We ran r²SCAN on the Mg_Ti defect in tetragonal O3SrTi (space group I4/mcm, no. 140) (sublattice concentration 1/8) (remark: doubtful) and found that its substitution energy is 6.53 eV.

We ran GGA-PBEsol on the neutral In_Al defect (next to 11 Al and 1 In) in Al8In (space group I4/mmm, no. 139) (27-atom simulation cell, Al-rich chemical potentials) and found that its defect formation energy is 0.03 eV.

Experimentally, CaF2 (Fm-3m) has a volume of 13.58 Å³/atom (diffraction). We ran r²SCAN on CaF2 (space group Fm-3m, no. 225) and found that its volume is 13.5 Å³ per atom.

When the (11-20) surface plane of GaNiV (space group P-6m2, no. 187) (slab thickness = 8.1 Å) is calculated with HSE, the density of states within about 0.2 eV of the Fermi level is 0.696 states/eV per atom.

We ran HISS on the (0001) surface plane of Mo4Ta3 (space group R-3m, no. 166) (slab thickness = 13.0 Å) (remark: doubtful: it includes the strain energy of another functional's geometry) and found that its surface energy is 4.11 J/m².

When the neutral v_F defect in CrF2O8P2V (space group P-1, no. 2) (periodic cell with 28 atoms) is calculated with r2SCAN+rVV10, the net spin moment of the cell is 7 μB and the largest spin moment on one atom is 2.476 μB.

We ran r2SCAN+SOC on a neutral Ta vacancy (site 2 of 4) in Ta8Nb2C5 (space group P-1) (30-atom cell) and found that its density of states within about 0.4 eV of the Fermi level is 0.371 states/eV per atom.

We ran GGA-PBEsol on Ba4CuAgAu2O8 (space group I4/mmm) and found that its energy of formation is -1.53 eV per atom.